tetragonal ordered K<sub>0.5</sub>Na<sub>0.5</sub>RuO<sub>3</sub> (P4/mmm, No. 123) / r²SCAN / bulk modulus B<sub>0</sub> 192 GPa
CsRbPa2Te6 (Fm-3m) / r2SCAN+rVV10 / volumetric mass density 5.83 g/cm^3 / formation energy ΔE<sub>cp</sub> relative to the most competing phases 32 meV per atom / E<sub>coh</sub> per atom 4.14 eV per atom
monoclinic (CH<sub>3</sub>F)<sub>2</sub>(Cl<sub>2</sub>) (C2/m, No. 12) / rev-vdW-DF2 / volumetric mass density 1.44 g/cm^3 / formation energy ΔE<sub>cp</sub> relative to the most competing phases 270 meV per atom
monoclinic ordered Zr<sub>0.5</sub>Ti<sub>0.5</sub>O<sub>2</sub> (C2/m, No. 12) / HSE06 / calculated E<sub>g</sub> (direct) 5.11 eV [measured: Zr0.5Ti0.5O2 (alloy, Pbcn): band gap = 3.65 eV (diffuse reflectance at room temperature)]
monoclinic AgCoSe<sub>2</sub>O<sub>6</sub> (P2<sub>1</sub>/c, No. 14) / r2SCAN+U / bulk modulus B<sub>0</sub> 77 GPa
B2 ZnTi (Pm-3m, No. 221) / r²SCAN / heat of formation -0.23 eV per atom
tetragonal AlMnSi (P4/nmm, No. 129) / r²SCAN / maximum local magnetic moment 2.20 μ_B / saturation magnetic polarisation J<sub>s</sub> 0.60 T / magnitude of the spin polarization at the Fermi level 25 % / min(E<sub>non</sub>-FM) − E<sub>FM</sub> 21 meV per magnetic atom
monoclinic GaHgTeSeI (Cm, No. 8) / r2SCAN+rVV10 / G 12 GPa / elastic modulus 30 GPa
trigonal TaGa<sub>2</sub>O<sub>5</sub> (P-3m1, No. 164) / r²SCAN / volumetric mass density 7.20 g/cm^3 / formation energy ΔE<sub>cp</sub> relative to the most competing phases 342 meV per atom / E<sub>coh</sub> per atom 5.60 eV per atom / density of states at the Fermi energy 0.25 per eV per atom
monoclinic MoLaN<sub>3</sub> (010) (C2/c, No. 15) / GGA-PBEsol / E<sub>surf</sub> 0.91 J/m^2
orthorhombic VOF<sub>2</sub> (vanadium oxydifluoride) (Pmma, No. 51) / r2SCAN+U+rVV10 / calculated band-gap energy 0.26 eV
trigonal OsTaC (P3, No. 143) / r²SCAN / bulk modulus B<sub>0</sub> 362 GPa
NiPd6Tl (P4/mmm), double counting: fixed, bands: r2scan, kelvin: 600 / r2SCAN+DMFT at 600 K with a fixed double counting / relative DMFT spectral weight of the magnetic ions at the poorer gap edge (taken as 0 for no gap or a gap set by a wide band) 0.00 %
tetragonal AuNiTe (I4/mmm, No. 139) / r2SCAN+rVV10 / magnetization M 0.00 μ_B/atom
tetragonal ordered Mg<sub>0.5</sub>Cd<sub>0.5</sub>Se (I-42d, No. 122) / G0W0 from r2SCAN / calculated E<sub>g</sub>,dir − E<sub>g</sub> (G0W0, no excitonic effects) 0.00 eV
monoclinic Ni<sub>3</sub>FeGe<sub>4</sub> (Pm, No. 6) / GGA-PBEsol / bulk modulus B<sub>0</sub> 160 GPa
monoclinic ZrMn<sub>3</sub>S<sub>5</sub> (C2/m, No. 12) / r2SCAN+rVV10 / maximum local magnetic moment 4.27 μ_B / saturation magnetic polarisation J<sub>s</sub> 0.00 T / min(E<sub>non</sub>-FM) − E<sub>FM</sub> -92 meV per magnetic atom
C11b Al<sub>2</sub>Fe / r²SCAN / maximum local magnetic moment 0.91 μ_B / saturation magnetic polarisation J<sub>s</sub> 0.00 T / magnitude of the spin polarization at the Fermi level 0.00 % / min(E<sub>non</sub>-FM) − E<sub>FM</sub> -17 meV per magnetic atom
monoclinic Al<sub>2</sub>CuSiTe<sub>6</sub> (P2/m, No. 10), spin-paired calculation / r2SCAN+rVV10 / volumetric mass density 5.00 g/cm^3 / E<sub>coh</sub> per atom 3.44 eV per atom
MnRu4AlB2 (R-3m) / r²SCAN / maximum local magnetic moment 3.52 μ_B / saturation magnetic polarisation J<sub>s</sub> 0.00 T / magnitude of the spin polarization at the Fermi level 0.00 % / min(E<sub>non</sub>-FM) − E<sub>FM</sub> -140 meV per magnetic atom
Pr3Ni4As4 (Immm), (015) surface, no spin / r²SCAN / E<sub>surf</sub> 1.08 J/m^2
CaScO2 (R-3m), (10-17) surface / r²SCAN / work function φ 2.78 eV
Ni3In (P63/mmc) / GGA-PBEsol / bulk modulus B<sub>0</sub> 175 GPa
monoclinic Bi<sub>3</sub>ScAs<sub>4</sub> (C2, No. 5) / r2SCAN+rVV10 / magnetization M 0.00 μ_B/atom